Simulation summary

Within HSE06+D3, LiH₃NBr [P2₁, No. 4] is found to have a computed minimum direct band gap of 5.838 eV. Within PBEsol0, Xe [Fm-3m] (at 4 GPa) is found to have a computed minimum direct band gap of 8.163 eV. In experiments on Xe (solid, Fm-3m) at ambient pressure, the band gap is 9.3 eV (55 K). Within PBEsol0, AgBr₃ [R3̄m, No. 166] is found to have a computed minimum direct band gap of 1.982 eV. Au₂AlAsSe₄ [I4̄, No. 82] was studied in HSE06, where its computed minimum direct band gap equals 1.429 eV and its mh* (harmonic average over directions) equals 0.476 m_e. cubic perovskite BaZrO₃ ((110)-plane biaxial strain: -2%) was studied in LDA, where its computed minimum direct band gap equals 3.189 eV. As measured, unstrained BaZrO3 (cubic perovskite, Pm-3m) has a smallest direct gap of 4.86 eV (UV-visible transmittance). Sn₃P₄ [P4̄3m, No. 215] (in the Ge₃P₄ lattice) was studied in HSE06, where its computed minimum direct band gap equals 1.026 eV. Cd₂ZnGe₂O₇ [P4̄2₁m, No. 113] was studied in HSE06, where its computed minimum direct band gap equals 3.075 eV. Within HSE06, LiIn5S4Se4 [P-42m] (-2% uniaxial strain along [110]) is found to have a computed minimum direct band gap of 2.075 eV. Ti6In2O [Fm-3m] was studied in PBEsol0 (remark: doubtful), where its computed minimum direct band gap equals 1.097 eV. CAuClSe [Cmcm, No. 63] ((010)-plane biaxial strain: -1.5%) was studied in HSE06+D3, where its computed minimum direct band gap equals 3.020 eV and its mh* (harmonic average over directions) equals 1.157 m_e. ordered Ga₀.₂₅Al₀.₇₅P₀.₅Sb₀.₅ [Amm2, No. 38] was studied in HISS, where its computed minimum direct band gap equals 1.418 eV. Ba₃ZrTi₂O₉ [Cmmm, No. 65] (external pressure of 6 GPa) was studied in LDA, where its computed minimum direct band gap equals 2.181 eV. Tl₂PdHg₂Cl₈ [C2/m, No. 12] was studied in HSE06, where its computed minimum direct band gap equals 3.122 eV. Y4N2STe2 [C2/m] (-1.6% uniaxial strain along [001]) was studied in HSE06, where its computed minimum direct band gap equals 1.771 eV, its energy relative to the unstrained structure equals 0.613 meV/atom and its stress along the uniaxial loading direction (positive for tension) equals -0.685 GPa. Within rev-vdW-DF2, dimorphite (As₄S₃) is found to have a computed minimum direct band gap of 1.669 eV. In₂Si₂O₇ [P2₁/m, No. 11] (in the Y₂Si₂O₇ lattice) was studied in HSE06, where its computed minimum direct band gap equals 3.859 eV. Within rev-vdW-DF2, HfO₃ [Cmcm, No. 63] ((010)-plane biaxial strain: -0.5%) is found to have a computed minimum direct band gap of 3.087 eV. V₂WO₈ [P1, No. 1] was studied in LDA, where its computed minimum direct band gap equals 1.528 eV. C3HClS3 [P21/c] was studied in evGW0@r2SCAN, where its computed minimum direct band gap equals 4.254 eV. Within EV93, MgTiO₃ [Cmcm, No. 63] (in the MgSiO₃ lattice) is found to have a computed minimum direct band gap of 1.976 eV. Experimentally, unstrained MgTiO3 (geikielite, R-3) has a band gap of 3.7 eV. Within HSE06, H₂Zn₂O₃ [P3̄m1, No. 164] is found to have a computed minimum direct band gap of 3.346 eV. Within HSE06, Sb₂O₃ [R3̄c, No. 167] is found to have a computed minimum direct band gap of 3.340 eV and a median of the energy distribution of optical transitions of 6.920 eV. In the lab, Sb2O3 (Pccn) shows an optical gap of 3.32 eV (taking the transition as direct, at an unstated temperature, by diffuse reflectance, on a powder). Within LDA, C₂Cl₄N₃P [Cmcm, No. 63] is found to have a computed minimum direct band gap of 3.567 eV. C₃₀H₃₆Br₂N₂O₄ [P1̄, No. 2] (external pressure of 1 GPa) was studied in optB88-vdW, where its computed minimum direct band gap equals 1.744 eV. C₁₀H₁₀F₆IN₂P [C2/m, No. 12] was studied in r2SCAN+D4, where its computed minimum direct band gap equals 3.839 eV. Within evGW0@r2SCAN, YInTi2O7 [Imma] is found to have a computed minimum direct band gap of 2.913 eV. AuBiTe [C2/c] (+0.8% biaxial strain in the (001) plane) was studied in r²SCAN, where its computed minimum direct band gap equals 0.640 eV. Within B1WC, H₃CdSCl₃ [Pm, No. 6] is found to have a computed minimum direct band gap of 3.426 eV. Within HSE06, RaAs₂O₆ [P3̄1m, No. 162] is found to have a computed minimum direct band gap of 5.527 eV, a VRH shear modulus G of 58.44 GPa, a Young's modulus E in the Hill approximation of 150.8 GPa, an elastic modulus C11 of 264.3 GPa, an elastic modulus C12 of 100.2 GPa and an elastic modulus C13 of 54.94 GPa. pyrite-type GeN₂ was studied in GW (G0W0 from PBEsol), where its computed minimum direct band gap equals 4.193 eV. Y₃In₃Se₂S₄ [P1, No. 1] was studied in HSE06, where its computed minimum direct band gap equals 1.555 eV. Within r²SCAN, wurtzite-kesterite Cu₂ZnSiS₄ (-1.5% uniaxial deformation along [100], cell otherwise fixed) is found to have a computed minimum direct band gap of 2.270 eV. As measured, unstrained Cu2ZnSiS4 (wurtz-stannite, Pmn21) has a smallest direct gap of 3.48 eV (single crystal, E parallel to c, extrapolated to 0 K, piezoreflectance).